DFT results

NbTaHfC3 (space group P3m1) by PBEsol => density of states within about 0.2 eV of the Fermi level 0.278 states/eV per atom
BiRuY (space group F-43m) by PBEsol => density of states within about 0.2 eV of the Fermi level 1.276 states/eV per atom, mean Fermi velocity 3.267 10⁵ m/s, shear modulus (Hill average) 36.50 GPa, Young's modulus (Hill average) 97.71 GPa, elastic constant C11 167.2 GPa, elastic constant C12 67.73 GPa
EuZrS2F2 (space group P4mm) by PBEsol => largest spin moment on one atom 6.416 μB
Sn2Pb4Sb2O13 (space group Imm2) by PBE => volume 14.7 Å³/atom
ZrTiCa2O6 (space group P4/mmm), at p = 4.5 GPa by PET-OMAD-S (machine-learned potential) => volume 12.3 Å³/atom
In2AsSb (space group P3m1), +3% biaxial strain in the (0001) plane, other dimensions held by PBE => lowest optical phonon at the zone centre (negative if imaginary) 33.76 cm⁻¹
B2 CuPd by r²SCAN (remark: doubtful) => density of states within about 0.2 eV of the Fermi level 0.587 states/eV per atom
Al4ZnPt (space group I422), -1.6% [001] uniaxial strain by PBEsol => calculated band gap 0.00 eV
1T-PtSe2 (space group P-3m1), +0.75% shear strain between [1-100] and [0001] by PBE+D3(BJ) => calculated band gap 0.00 eV; vs experiment: PtSe2 (1T, P-3m1): band gap = 0.62 eV (film, bilayer, scanning tunneling spectroscopy)
BiHgS2 (space group P3m1) by PBEsol => density 7.178 g/cm³, mean distance to the nearest neighbour 2.576 Å, lattice constant a 3.972 Å, lattice constant c 8.022 Å, mean distance from the Hg site to its 3 nearest neighbours 2.535 Å
IrLaGe3 (space group I4mm), +2% (001) biaxial strain by r2SCAN+rVV10 => calculated band gap 0.00 eV; vs experiment: unstrained IrLaGe3 (I4mm): band gap = 0 eV (a metal, no gap)
Fe2ZrSi2 (space group I4/mmm) by SevenNet-l3i5 (machine-learned potential) => volume 13.8 Å³/atom
W2N (space group I41/amd), in the Ti2N lattice by LDA => density of states within about 0.2 eV of the Fermi level 0.688 states/eV per atom
TiZrSr2O6 (space group P4/mcc) by PBEsol => density 5.325 g/cm³, mean distance to the nearest neighbour 2.106 Å, lattice constant a 5.605 Å, lattice constant c 8.144 Å
zinc-blende AlP (space group F-43m) by PBE => lattice constant a 5.507 Å, density 2.305 g/cm³, mean distance to the nearest neighbour 2.384 Å, shortest distance from Al to its first shell of neighbours 2.384 Å, longest distance from Al to its first shell of neighbours 2.384 Å; vs experiment: a = 5.43 Å (zincblende (B3)), density = 2.36 g/cm³ (sphalerite, X-ray density)
WSSe (space group R3m), at p = 2 GPa by HSE06@PBE => calculated band gap 1.11 eV; vs experiment: WSSe (R3m): optical gap = 1.84 eV (film, 1 layer, photoluminescence band centre)
ReMoSe4 (space group P-6m2) by vdW-DF-cx => net magnetic moment 0.09 μB/atom
ZrNbBa2O6 (space group P4/mmm), shear strain of +4.5% between the [110] and [001] directions by PBE => density of states within about 0.2 eV of the Fermi level 0.234 states/eV per atom, energy relative to the unstrained cell 7.346 meV/atom, shear stress 3.570 GPa
SnGeSb4Te8 (space group Cm), -2.4% (001) biaxial strain by PBEsol => longest distance from Sn to its first shell of neighbours 3.306 Å, strain normal to the (001) plane 1.848 %
CePtBi (space group F-43m) by PBE => formation energy -0.91 eV/atom
Sc2HgO2Te2 (space group R3m) by PBE+D3(BJ) => density 6.291 g/cm³, mean distance to the nearest neighbour 2.372 Å, lattice constant a 3.587 Å, lattice constant c 41.04 Å, mean distance from the O site to its first shell of neighbours 2.278 Å
Nb4TaC5 (space group R-3m), +1.5% (0001) biaxial strain by PBE => strain normal to the (0001) plane -1.056 %
SnSi5C6 (space group R3) by MACE-MPA-0 (machine-learned potential) => bulk modulus 191 GPa
TiSiO4 (space group Cmmm) by SevenNet-l3i5 (machine-learned potential) => shear modulus (Hill average) 134.2 GPa, Young's modulus (Hill average) 335.2 GPa, Poisson's ratio (Hill average) 0.249, longitudinal speed of sound in a polycrystal 9.834 km/s, transverse speed of sound in a polycrystal 5.687 km/s, elastic Debye temperature 892.6 K